First-principles data

LiZnPS₄ in I4̄ (at 2 GPa) was studied in PET-OMat-S (machine-learned potential) (remark: without LO-TO splitting), where its highest-frequency Γ mode without LO–TO splitting equals 540 cm⁻¹.

NaHgCl₂ in P4/mmm was studied in PET-OMat-S (machine-learned potential) (remark: without LO-TO splitting), where its highest-frequency Γ mode without LO–TO splitting equals 149 cm⁻¹.

Within optB88-vdW, K₂PtC₂ in P3̄m1 (+4.5% biaxial strain in the (11-20) plane) (remark: without LO-TO splitting) is found to have a highest-frequency Γ mode without LO–TO splitting of 1701 cm⁻¹. As measured, unstrained K2PtC2 (P-3m1) has a highest zone-centre phonon of 1840 cm⁻¹ (powder, Raman).

Within PBE+D3(BJ), GeSSe in P3m1 (remark: without LO-TO splitting) is found to have a highest-frequency Γ mode without LO–TO splitting of 378 cm⁻¹.

Within vdW-DF-C09, MgCdTe2 in P3m1 (remark: without LO-TO splitting) is found to have a highest-frequency Γ mode without LO–TO splitting of 255 cm⁻¹.

Within SevenNet-l3i5 (machine-learned potential), Sc₂AlPAs₂ in P6̄m2 (remark: doubtful: it relaxed to a cell whose proportions differ from the given one's by over 8%; without LO-TO splitting) is found to have a highest-frequency Γ mode without LO–TO splitting of 372 cm⁻¹.

Within PBE, a nanosheet of InGaSe₂ (+1.6% uniaxial strain in its plane, at right angles to a shortest lattice vector, other dimensions held) (remark: without LO-TO splitting) is found to have a highest-frequency Γ mode without LO–TO splitting of 257 cm⁻¹.

PdFe₂ in Immm was studied in vdW-DF2 (remark: doubtful: it relaxed to a cell whose proportions differ from the given one's by over 8%; without LO-TO splitting), where its highest-frequency Γ mode without LO–TO splitting equals 244 cm⁻¹.